First-principles data

Q: What does PBE give for ordered Hf0.4Ti0.6N (No. 139)?
A: The electronic DOS in a window of about ±0.2 eV centered on the Fermi energy is 0.421 states/eV per atom.

Q: What does PBEsol give for Cu2Cr2PAs (No. 99) (+1.8% shear, axes [110] and [001])?
A: The average distance from each atom to its closest neighbor is 2.375 Å, the d_min(Cu–first shell) is 2.414 Å and the distance from Cu to its farthest first-shell neighbor is 2.966 Å.

Q: What does SevenNet-0 (machine-learned potential) give for AgNiSn2 (P-3m1)?
A: The bulk modulus B is 85 GPa.

Task: estimate the MACE-MPA-0 (machine-learned potential) result for wurtzite indium nitride ((0001) plane strained biaxially by +2%) (remark: without LO-TO splitting).
Answer: highest optical phonon frequency at Γ 530 1/cm
When InN (F-43m) is measured, the highest zone-centre phonon is 457 cm⁻¹ (film, Raman scattering).

Q: What does PBE give for an atomically thin sheet of CaCdCl4 (uniaxial ΔL/L_0 = +3% along the in-plane direction orthogonal to a shortest lattice vector)?
A: The electron affinity (EA) is 4.03 eV.

Q: What does r2SCAN give for ordered Ga0.25Al0.75N (No. 8) ((001) plane strained biaxially by +0.5%)?
A: The directional harmonic mean hole mass ⟨1/m_h*⟩⁻¹ is 0.713 m₀.

Task: estimate the PET-MAD-S 1.6 (machine-learned potential) result for ordered Ge0.5Si2.5N4 (No. 6).
Answer: formation energy per atom -1.11 eV per atom

Q: What does PBEsol give for Ba2BiTaO6 (R-3) (+2% uniaxial strain along [0001])?
A: The theoretical band gap is 2.48 eV.
When Ba2BiTaO6 (R-3) is measured, the band gap is 3.2 eV (film, 40 nm, optical absorption).

Task: estimate the PBEsol result for rock-salt strontium selenide ((001) plane strained biaxially by +3%).
Answer: frequency of the lowest Γ-point optical mode (negative values denote imaginary frequencies) 107.8 1/cm, average electronic part of the relative permittivity 5.284, orientationally averaged refractive index in the long-wavelength limit 2.299 and signed birefringence (n_ε − n_ω) 0.015
In experiments on unstrained SrSe (Fm-3m), the refractive index is 2.19 (at 656 nm). In experiments on unstrained SrSe (rock salt (B1), Fm-3m), the electronic permittivity is 4.33.

Q: What does PBEsol give for B2 ScRh (No. 221)?
A: The atomic volume is 16.2 Å3/atom.
In the lab, it shows a volume of 16.45 Å³/atom (diffraction).

Task: estimate the MACE-MPA-0+D3(BJ) (machine-learned potential) result for Ba2GaTaN4 (No. 99).
Answer: formation energy per atom -0.94 eV per atom

Q: What does r2SCAN give for CuMnO3 (No. 148)?
A: The maximum spin magnetic moment on a single atom is 3.070 μ_B.